Simulation summary

PBEsol+D3(BJ) predicts that CdZnSe2 (P3m1) has a calculated direct gap Eg,dir of 0.596 eV. Measurements on CdZnSe2 (alloy, F-43m) find a band gap of 2.1 eV (experimental value quoted from Adachi's 2009 compilation).
HSE06@PBE predicts that the ε-indium(III) sulfide(101̄1) surface (t_film = 11.0 Å) has a calculated direct gap Eg,dir of 1.927 eV. In the lab, bulk In2S3 (β, I41/amd) shows a smallest direct gap of 2.03 eV (300 K, optical).
PBEsol+U gives the Ti₂N₂O(010) surface (No. 36) (t_film = 9.1 Å) a calculated direct gap Eg,dir of 2.313 eV.
GGA-PBEsol predicts that anatase-type ZrO2 (I41/amd) has a calculated direct gap Eg,dir of 4.053 eV. Experiment gives ZrO2 (monoclinic, P21/c) a smallest direct gap of 5.3 eV (electron energy loss spectroscopy).
HSE06+D3(BJ) predicts that a sheet of BiSbTe₃ (No. 160) (layer count 3) has a calculated direct gap Eg,dir of 0.564 eV.
r2SCAN+D3(BJ) predicts that the Hg₂STe(112̄0) surface (No. 160) (t_film = 8.8 Å) has a calculated direct gap Eg,dir of 0.995 eV.
HSE06 hybrid DFT gives a sheet of SnHfS₂Se₂ (No. 6) (layer count 2) (remark: doubtful: the gap is so narrow that the bands may be crossed or inverted) a calculated direct gap Eg,dir of 1.075 eV.
HSE06@PBE predicts that the Ga₃InP₂As₂(010) surface (No. 8) (t_film = 6.0 Å) has a calculated direct gap Eg,dir of 1.275 eV.
HSE06@PBE predicts that MoSeTe (No. 164) has a calculated direct gap Eg,dir of 1.768 eV.
GGA-PBEsol gives the α-quartz silica(0001) surface (No. 154) (t_film = 9.2 Å) a calculated direct gap Eg,dir of 3.504 eV. Experiment gives bulk SiO2 (P42/mnm) an optical gap of 8.75 eV (single crystal, 290 K, optical absorption threshold).
HSE06@PBE gives the (11-20) surface of HfSiC2 (R3m) (8.2 Å film) a calculated direct gap Eg,dir of 1.558 eV.
optB86b-vdW predicts that a sheet of BiSbSe₃ (No. 160) (layer count 3) has a calculated direct gap Eg,dir of 0.264 eV.
HSE06@PBE gives a sheet of hafnium zirconium sulfide HfZr₂S₆ (No. 12) (layer count 2) a calculated direct gap Eg,dir of 2.205 eV.
PBE0@PBE predicts that CdZnCl2Br2 (Cm) has a calculated direct gap Eg,dir of 5.289 eV.
LDA (VWN) gives a sheet of skippenite (Bi2Se2Te) (R-3m) (1 layer) a calculated direct gap Eg,dir of 1.180 eV. In the lab, bulk Bi2Se2Te (alloy, R-3m) shows a band gap of 0.25 eV (ARPES at 10-80 K).
PBE+D3(BJ) predicts that a sheet of Hf₃S₄Se₂ (No. 12) (1 layer thick) has a calculated direct gap Eg,dir of 0.901 eV.
PBE0@PBE predicts that a sheet of indium gallium sulfide InGaS₂ (No. 160) (1 layer thick) has a calculated direct gap Eg,dir of 3.686 eV.
DFT-LDA gives iridium(III) bromide (No. 12) a calculated direct gap Eg,dir of 1.389 eV.
GGA-PBE predicts that the rock salt cesium chloride(001) surface (No. 225) (t_film = 7.1 Å) has a calculated direct gap Eg,dir of 4.620 eV. Experiment gives bulk CsCl (Pm-3m) a band gap of 8.3 eV.
r2SCAN meta-GGA predicts that 4H-silicon carbide has a calculated direct gap Eg,dir of 3.790 eV. When SiC (cubic, F-43m) is measured, the smallest direct gap is 6.0 eV (300 K).
PBEsol+D3(BJ) gives the wurtzite aluminum phosphide(112̄0) surface (No. 186) (t_film = 13.5 Å) a calculated direct gap Eg,dir of 1.800 eV. As measured, bulk AlP (phase not stated) has a smallest direct gap of 3.62 eV (77 K).
GGA-PBEsol predicts that the barium cuprate(001) surface (No. 63) (t_film = 8.0 Å) has a calculated direct gap Eg,dir of 0.615 eV.
PBEsol+D3(BJ) predicts that the GeSiO₄(001) surface (No. 4) (t_film = 7.1 Å) has a calculated direct gap Eg,dir of 2.760 eV.
HSE06@PBE predicts that a sheet of α-germanium selenide (1 layer thick) has a calculated direct gap Eg,dir of 1.512 eV. Experiment gives GeSe (Pnma) a smallest direct gap of 1.52 eV (nanostructure, 4 layers, diffuse reflectance).